First-principles data

PET-MAD-S 1.6+D3(BJ) (machine-learned potential) run on monoclinic Zn2AsBr in P2, -0.8% biaxial strain in the (001) plane finished: atomic volume = 22.4 Å3/atom
PBEsol run on tetragonal sodium lanthanum hafnium oxide NaLaHf2O6 in I-42m, at 4 GPa finished: atomic volume = 12.8 Å3/atom
PBE run on trigonal magnesium cadmium zinc oxide MgCd3Zn2O6 in P3m1, P3m1 order with 25% unlike pairs finished: atomic volume = 14.6 Å3/atom
PBEsol run on cubic BeLa3PS4 in P-43m, +3.6% biaxial strain in the (111) plane finished: atomic volume = 25.9 Å3/atom
MACE-MPA-0 (machine-learned potential) run on Si in Ia-3 finished: atomic volume = 18.4 Å3/atom [lab value: volume = 18.26 Å³/atom (diffraction)]
PBEsol run on Pb3ZrTi2O9 in Pmm2 finished: atomic volume = 13.3 Å3/atom
PET-MAD-S 1.6 (machine-learned potential) run on orthorhombic intermetallic Ag4Bi in Ccce, at 0.5 GPa finished: atomic volume = 21.3 Å3/atom
PBE run on LiNbO3-type ZnGeO3 in R3c finished: atomic volume = 9.9 Å3/atom
PET-OMat-S (machine-learned potential) run on monoclinic gallium vanadium nitride Ga3V3N8 in Pm, -1.5% uniaxial strain along [001] finished: atomic volume = 12.8 Å3/atom
PBE run on CsGeI2Br in Pmmm, +1% biaxial strain in the (001) plane finished: atomic volume = 41.7 Å3/atom
r2SCAN run on rhombohedral ordered Zn3P1.5As0.5 in R-3m finished: atomic volume = 18.5 Å3/atom
PET-OMAD-S (machine-learned potential) run on tetragonal Ca2TiSiO6 in P4/mmm, P4/mmm order with 67% unlike pairs finished: atomic volume = 10.2 Å3/atom [lab value: Ca2TiSiO6 (Fm-3m): volume = 10.17 Å³/atom (diffraction)]
PBEsol run on monoclinic Rb2GeSe3 in C2/m finished: atomic volume = 33.9 Å3/atom [lab value: volume = 33.99 Å³/atom (diffraction)]
MACE-MPA-0 (machine-learned potential) run on cubic zirconium vanadium nitride ZrV3N4 in Pm-3m finished: atomic volume = 9.7 Å3/atom
PBE run on monoclinic yttrium cadmium zirconium oxide Y2CdZrO6 in P21/c, -1.5% uniaxial strain along [100] finished: atomic volume = 14.0 Å3/atom
PBE run on orthorhombic ordered CaZrSe1.5Te1.5 in Amm2 finished: atomic volume = 32.9 Å3/atom